At the GGA-PBEsol level, a substitutional S impurity at the Br site in TlCsBr2 [R-3m] (1 in 14) shows an energy of substitution of 2.7 eV. At the GGA-PBEsol level, a neutral vacant Ag site in AgPd2Sr5 [Fmmm] (32-atom cell) (remark: doubtful: it relaxed to a cell whose proportions differ from the given one's by over 8%) shows an average DOS within approximately ±0.4 eV of the Fermi level of 0.620 states/eV per atom. At the r2SCAN+rVV10 level, Mo substituting for Bi in Ta3Bi2S6 [P63/mcm] (1 in 8) shows an average DOS within approximately ±0.4 eV of the Fermi level of 0.366 states/eV per atom, a spin polarization near the Fermi level of 6.55 %, a net spin magnetization integrated over the cell of 2.721 μB and a maximum local spin moment of 2.924 μB. According to r2SCAN+rVV10, the neutral B interstitial in AuMn3N [Pm-3m] (35-atom cell, from the pure elements) (remark: not the ground state; doubtful: it includes the strain energy of another functional's geometry) has a defect formation energy of 1.4 eV. At the DFT-LDA level, ilmenite-type SnZnO3 shows a calculated widest gap in the density of states around EF of 1.564 eV and a calculated occupied-unoccupied gap of 1.564 eV. As measured, it has an optical gap of 3.7 eV (at an unstated temperature, by optical absorption). According to PET-OMat-S (machine-learned potential), In2Ti4C [I41/amd] has a formation enthalpy of -0.4 eV/atom. At the r²SCAN level, the Pt4Rh5Fe (101) surface [P4/mmm] (10.7 Å film) (remark: not the ground state; doubtful) shows an average DOS within approximately ±0.2 eV of the Fermi level of 1.329 states/eV per atom, a spin polarization near the Fermi level of 4.43 % and a maximum local spin moment of 3.445 μB. According to r²SCAN, Bi2Gd2S3O3 [Cm] (remark: doubtful: it includes the strain energy of another functional's geometry) has a formation enthalpy of -1.9 eV/atom. According to SG4, the IrB3 (11-20) surface [P-6m2] (8.7 Å film) has a work function of 5.4 eV. According to DFT-LDA, the (110) surface of Y5Cu4Ga [P4/mmm] (9.7 Å film) has an average DOS within approximately ±0.2 eV of the Fermi level of 0.844 states/eV per atom. According to r²SCAN, EuZnSbF [P4/nmm] has an average DOS within approximately ±0.2 eV of the Fermi level of 2.035 states/eV per atom, a spin polarization near the Fermi level of 99.01 % and a maximum local spin moment of 6.552 μB. At the r2SCAN+SOC level, the neutral N interstitial in Pt2CaO4 [P42/mmc] (28-atom cell) shows an average DOS within approximately ±0.4 eV of the Fermi level of 0.377 states/eV per atom. At the HSE level, Cs4Se2Te3S [P1] shows a D_calc of 4.107 g/cm3, an average distance from each atom to its closest neighbor of 2.931 angstrom, a lattice constant a of 7.468 angstrom, a lattice parameter b of 7.432 angstrom, a c of 8.630 angstrom and a mean nearest-neighbour distance of S of 2.212 angstrom. According to r²SCAN, Mg2C3 [C2/m] has a V/N of 11 Å³ per atom. At the GGA-PBEsol level, ferrous pseudobrookite (Ti2FeO5) shows a V/N of 11 Å³ per atom. In experiments on it, the volume is 11.62 Å³/atom (diffraction). At the HSE level, the (11-20) surface of BeZn3Se4 [R3m] (9.7 Å film) shows an E_vac − E_CBM of 3.2 eV.